First-principles data

We ran r2SCAN on MgSi2O5 in Cmcm and found that its ρ is 3.513 g/cm^3, its mean nearest-neighbor separation is 1.731 angstrom, its cell parameter a is 3.188 angstrom, its cell parameter along the b axis is 9.897 angstrom, its lattice constant c is 9.616 angstrom and its mean distance d_avg of the 6 nearest atoms from the Si site is 1.877 angstrom.
We ran LDA on ScPdZn in Cmcm and found that its volume per atom is 16 Å^3/atom.
When MgTe in P42/mnm is calculated with WC, the theoretical VBM–CBM gap is 2.2 eV. As measured, MgTe (F-43m) has a band gap of 3.6 eV.
When Mg3Cd3Se5Te in P3m1 is calculated with mBJ, the m_h* (harmonic average over directions) is 0.457 mₑ.
When Hf2Al in P63/mmc (lattice fixed to that of Nb2Al) is calculated with r2SCAN, the DOS near E_F (about ±0.2 eV) is 0.740 states/eV per atom, the free-carrier plasma energy averaged over all directions is 4.527 eV, the Drude plasma frequency for light polarized in the basal plane is 4.001 eV, the Drude plasma frequency for light polarized along c is 5.427 eV, the orientation-averaged ρλ product is 10.67 10⁻¹⁶ Ω m² and the basal-plane ρλ is 13.18 10⁻¹⁶ Ω m².
We ran HSEsol on Y2O3 in R-3c and found that its volume per atom is 14 Å^3/atom. In the lab, Y2O3 (Ia-3) shows a volume of 14.90 Å³/atom (295 K, diffraction).
When HfSnGe2O8 in C2/m is calculated with PET-OMAD-S (machine-learned potential), the lowest q = 0 optical phonon frequency ν_opt (minus sign if imaginary) is 89.38 cm-1, the lattice thermal conductivity (κ_xx + κ_yy + κ_zz)/3 at 300 K is 15.34 W/m·K and the direction-averaged lattice contribution to the thermal conductivity at 300 K with every element isotopically pure is 15.64 W/m·K.
When Sc4Al3InO12 in P-1 is calculated with PBEsol, the B_0 is 199 GPa.
We ran r2SCAN on MgLaCuP2 in P3m1 and found that its static dielectric constant κ is 20.
When BN in F-43m (uniaxially strained by +3.6% along [111], zero transverse strain) is calculated with LDA, the E_strained − E_unstrained is 22.25 meV atom⁻¹ and the uniaxial stress (tension positive) is 33.02 GPa.
When Hf2AlSi2 in Immm is calculated with PBEsol (remark: without LO-TO splitting), the highest phonon wavenumber at q = 0 (without LO–TO splitting) is 453 cm-1.
When MgCd3Se2Te2 in Cmm2 is calculated with PBEsol, the electron effective mass is 0.09 mₑ.